Computed values

| Compound | Space group | Case | Functional | Remark | Result | lab value |
|---|---|---|---|---|---|---|
| cubic perovskite barium iridate | - | - | PET-OMat-S (machine-learned potential) | - | V/N 13.6 A^3/atom | volume 13.79 Å³/atom (diffraction) |
| Sc2B3N5 | R3m | - | GGA-PBEsol | - | calculated band gap Eg 1.68 eV | - |
| SrSn₃O₄ | - | isolated sheet | r2SCAN+D3(BJ) | doubtful | E_vac − E_VBM 5.62 eV | - |
| SnSi₇C₈ | Cm, #8 | [001]–[010] shear strain: +4.5% | HSE06@PBE | - | calculated lowest direct bandgap 2.584 eV | - |
| Ag₃In₃GaSb | Pm, #6 | - | GGA-PBE | - | calculated band gap Eg 0.00 eV | - |
| YSc₂In₂N₅ | R3̄m, #166 | uniaxial ε_[11̄00] = +2%, ε⊥ = 0 | PW91 | - | calculated lowest direct bandgap 1.801 eV | - |
| MoReS₃Se | - | isolated sheet, uniaxially strained by -0.75% along a shortest lattice vector | DFT-LDA | doubtful | workfunction 4.59 eV | - |
| WMoS3Se | P3m1 | -1% biaxial strain in the (0001) plane | rev-vdW-DF2 | - | conduction-band effective mass 0.53 m_e | - |
| La₃Ni₂B₂N₃ | I4/mmm, #139 | biaxial ε∥ = +2.4%, (001) plane | rSCAN | - | mean density of states in a window of roughly ±0.2 eV centred on EF 0.318 states/eV per atom | - |
| wurtzite HgSe | P63mc | - | GGA-PBEsol | doubtful | V/N 29.1 A^3/atom | HgSe (F-43m): volume 27.98 Å³/atom (diffraction) |
| InSc₂N₃ | Immm, #71 | - | PET-MAD-S 1.6+D3(BJ) (machine-learned potential) | - | bulk modulus K 198 GPa | - |
| Zr₃Ge₃N₈ | C2, #5 | - | r2SCAN meta-GGA | - | calculated lowest direct bandgap 1.996 eV | - |
| MoSeTe | - | isolated sheet, in-plane εxx = εyy = +1.2% | HSE06@PBE | - | calculated band gap Eg 1.55 eV | - |
| Cu | Fm-3m | - | r2SCAN meta-GGA | - | mean density of states in a window of roughly ±0.2 eV centred on EF 0.283 states/eV per atom; average vF 11.54 10⁵ m/s; G_VRH 57.30 GPa; isotropic Young's modulus in the Voigt–Reuss–Hill (VRH) scheme 153.9 GPa; elastic modulus C11 200.9 GPa; elastic modulus C12 144.6 GPa | shear modulus 48.3 GPa (fcc), Young's modulus 117 GPa (fcc), C11 168.3 GPa (single crystal, 298 K), C12 123 GPa (fcc, single crystal, 298 K) |
| Zn₂SnGeO₆ | R3, #146 | - | rigid-ion Morse (force field) | - | G_VRH 108.9 GPa; isotropic Young's modulus in the Voigt–Reuss–Hill (VRH) scheme 278.6 GPa; elastic modulus C11 362.3 GPa; elastic modulus C12 133.2 GPa; elastic modulus C13 133.8 GPa; elastic modulus C33 364.0 GPa | - |
| Mn₂NiCu | R3m, #160 | [0001]–[112̄0] shear strain: +3.6% | rev-vdW-DF2 | - | mean density of states in a window of roughly ±0.2 eV centred on EF 1.231 states/eV per atom; average vF 2.452 10⁵ m/s | - |
| HfTa₃Cr₂C₆ | C2, #5 | ferromagnetic (001) planes stacked antiferromagnetically | GGA-PBE | - | magnetization M 0.00 μB/atom | - |
| In₂SeS | P6̄m2, #187 | - | r2SCAN+D3(BJ) | - | calculated band gap Eg 0.84 eV | - |
| Hf4N3 | I4/mmm | - | GGA-PBEsol | - | V/N 13.0 A^3/atom | - |
| Heusler VFe₂Al | - | (110)-plane biaxial strain: +2%, cell clamped out of plane | GGA-PBE | - | ΔE vs. the undeformed cell 14.25 meV atom⁻¹; average in-plane normal stress (+ tensile, − compressive) 9.482 GPa | - |
| SnGeS2Se2 | - | sheet | GGA-PBEsol | doubtful | E_vac − E_VBM 6.22 eV | - |
| InScN₂ | P3m1, #156 | - | PET-OMat-S (machine-learned potential) | - | bulk modulus K 122 GPa | - |
| tungsten ditelluride (WTe₂) | - | isolated sheet | PET-OMat-S (machine-learned potential) | - | average in-plane Young's modulus Y2D 79.80 N/m | - |
| Tl2ClI | - | sheet, +3% biaxial strain in its plane | HSE06@PBE | - | calculated lowest direct bandgap 3.092 eV | - |